Simulation summary

WO3 in Pm-3m by MACE-MPA-0 (machine-learned potential) (remark: without LO-TO splitting) -> ω_max(Γ) 576 1/cm
W2MoSi6 in C222, -0.5% uniaxial strain along [001] by DFT-PBEsol (remark: without LO-TO splitting) -> ω_max(Γ) 429 1/cm
PbZn2Sb in Pm, No. 6 by MACE-MPA-0 (machine-learned potential) (remark: doubtful; without LO-TO splitting) -> ω_max(Γ) 133 1/cm
MoSSe, 2D sheet, +1.2% in-plane biaxial strain by GFN1-xTB (tight binding) (remark: without LO-TO splitting) -> ω_max(Γ) 375 1/cm
ordered Ge0.5Sn0.5N in R-3m, No. 166 by optB88-vdW (remark: without LO-TO splitting) -> ω_max(Γ) 423 1/cm
ZrZnCu2S4 in I-42m, No. 121 by PET-OMAD-S (machine-learned potential) (remark: without LO-TO splitting) -> ω_max(Γ) 372 1/cm
ordered Si0.5Ge0.5 in P-6m2, No. 187, -0.5% (10-10) biaxial strain by MACE-MPA-0 (machine-learned potential) (remark: without LO-TO splitting) -> ω_max(Γ) 400 1/cm; vs experimental value: Si0.5Ge0.5 (diamond-type random alloy, Fd-3m): highest zone-centre phonon = 490 cm⁻¹ (film, 300 K, Raman scattering)
β-tin(IV) nitride, +3% (0001) biaxial strain by DFT-PBEsol (remark: without LO-TO splitting) -> ω_max(Γ) 709 1/cm